Calculated properties

- H5NCl2 (Imm2, orthorhombic), at p = 8 GPa: PBEsol+D3(BJ) computed VBM–CBM gap 6.20 eV
- LuRbS2 (P6_3/mmc, hexagonal): HSE06 hybrid DFT computed VBM–CBM gap 3.39 eV [measured: LuRbS2 (R-3m): band gap = 4.0 eV (doped, band edge in photoluminescence excitation)]